DFT results

formula; space group; system; method; remark; result; measured
tetragonal LiSr2ReO6; I4/m; (100)-oriented surface, 11.0 Å thick; MACE-MPA-0 (machine-learned potential); -; γ_surf 0.90 J/m^2; -
tetragonal Sr4As2O; I4/mmm; Ba_Sr center (10-fold site), substitution level 1/20; DFT (PBEsol); doubtful; substitution energy E_sub -0.05 eV; -
NiAs-type BiNi; P63/mmc; (10-10)-oriented surface, 7.1 Å thick; DFT (PBE); -; DOS near EF (about ±0.2 eV) 0.924 states/eV per atom; -
rhombohedral ordered ZnS0.5Se0.5; R3m; -; HSE06@PBE; -; "calculated widest gap in the density of states around EF 2.579 eV; calculated energy gap between occupied and unoccupied states 2.579 eV"; -
PbGeSi14; P-42m; In substituting for Si (site 5 of 5), 1 in 28; HSE06 hybrid DFT; doubtful; total magnetic moment per cell 0.999 μ_B; -
orthorhombic MgZn2O3; Imm2; (010)-oriented surface, 14.7 Å thick; HSE06@PBE; -; calculated band gap 3.24 eV; MgZn2O3 (alloy, P63mc): band gap 3.99 eV (film, optical transmission)
LaNiSi2; Cmcm; (001) surface, 8.2 Å film; WC; -; DOS near EF (about ±0.2 eV) 0.621 states/eV per atom; -
hexagonal TlGaSeTe; P-6m2; -; PBE+D3(BJ); -; "lattice constant a 4.129 Å; cell length c 16.74 Å"; -
tetragonal ZrTaC2; P4/mmm; (110)-oriented surface, 6.9 Å thick; DFT (PBE); -; "mean nearest-neighbour distance 2.233 Å; slab thickness d between the centres of the outermost atoms 4.662 Å; smallest interatomic separation 2.101 Å"; -
rhombohedral zinc germanium dinitride; R3m; (11-20)-oriented surface, 9.6 Å thick; PET-OMat-S+D3(BJ) (machine-learned potential); -; γ_surf 1.50 J/m^2; -
Ba2ZrTiO6; Fm-3m; -; DFT (PBEsol); -; E_f -3.34 eV/atom; -
orthorhombic Co3Pd; Imm2; -; DFT (PBE); -; "DOS near EF (about ±0.2 eV) 0.908 states/eV per atom; ⟨vF⟩ 3.348 10⁵ m/s; electron spin polarization in an energy window around EF -69.83 %; largest local magnetic moment (spin contribution) 1.759 μ_B"; -
TaSn3Se8; -; Nb_Sn center (site 1 of 2) in a sheet, substitution level 1/6; r2SCAN meta-GGA; -; substitution energy E_sub -1.60 eV; -
orthorhombic KLiAu2S2; Amm2; (010)-oriented surface, 11.7 Å thick; DFT (PBE); doubtful: the cells may differ in a second way, such as a distortion that only some of them made, so their differences needn't come from the stated change; electron affinity (EA) 2.64 eV; -
orthorhombic In3PAs2; Imm2; (100)-oriented surface, 8.5 Å thick; DFT (PBEsol); -; electron affinity (EA) 4.04 eV; -
GaHg; P213; (001) surface, 11.4 Å film; DFT (PBEsol); -; work function φ 4.24 eV; -